Simulation summary

1. Al2Mg3Pt3 [Immm, no. 71]: r²SCAN V/N 16 Å³ per atom
2. CaTiF6 [R-3]: SevenNet-l3i5 (machine-learned potential) V/N 18 Å³ per atom; vs experiment: CaTiF6 (R-3m): volume 16.99 Å³/atom (diffraction)
3. Co7Cr [P4/mmm, no. 123], -1.5% biaxial strain in the (001) plane: MEAM (force field) V/N 11 Å³ per atom
4. Hg6NbZr [Amm2, no. 38]: r²SCAN V/N 21 Å³ per atom